Computed values

r²SCAN predicts that Ga2B3 [C2/m] has a volume of 12.0 Å³/atom.
r2SCAN+U+rVV10 gives CoCO<sub>3</sub>F [P-1, #2] a volume of 11.4 Å³/atom.
r2SCAN+U predicts that TlFeO(CO3) [P-62m] has a volume of 13.1 Å³/atom.
r2SCAN+rVV10 gives Cu2Sn2O5 [P-1] a volume of 11.8 Å³/atom.
r²SCAN predicts that MnMo<sub>3</sub> [P4/mmm, #123] has a volume of 15.0 Å³/atom.
r²SCAN gives Fe<sub>4</sub>CdSr<sub>3</sub>O<sub>12</sub> [I4/mmm, #139] a volume of 11.1 Å³/atom.
r²SCAN predicts that α-quartz GeO<sub>2</sub> [P3<sub>1</sub>21, #152] has a volume of 13.6 Å³/atom. Experimentally, it has a volume of 13.53 Å³/atom (diffraction).
r²SCAN gives HgAs<sub>2</sub>S<sub>4</sub> [P2<sub>1</sub>/c, #14] a volume of 25.9 Å³/atom.